Calculated properties

Compound	Space group	Case	Method	Remark	Calculated energy gap [eV]	expt.
Sc2Cu2Sr3O5S2	#139	-	optB86b-vdW	-	1.87	optical gap 3.1 eV (polycrystal, direct, bulk sample)
Cd4As2Br3	#205	-	RPBE	-	1.03	-
rock-salt TmAs	Fm-3m	on the r2SCAN structure	HISS	4f levels left out	0.00	-
pyrophanite (MnTiO3)	R-3	on the r2SCAN+U structure	r2SCANh	-	3.10	-
defect chalcopyrite Ga2HgS4	#82	-	r2SCANh	-	2.68	band gap 2.84 eV (300 K, same data interpreted as direct gap, unpolarized, optical measurements)
cubic GaP	-	-	DFT-HSE06	-	2.28	band gap 2.26 eV (zinc blende, indirect)
NaAsS2	#14	-	rVV10	-	1.14	band gap 2.23 eV
chalcopyrite AgInS2	I-42d	-	DFT-HSE06	-	1.53	band gap 1.9 eV (chalcopyrite, direct, at unspecified low temperature, electroreflectance)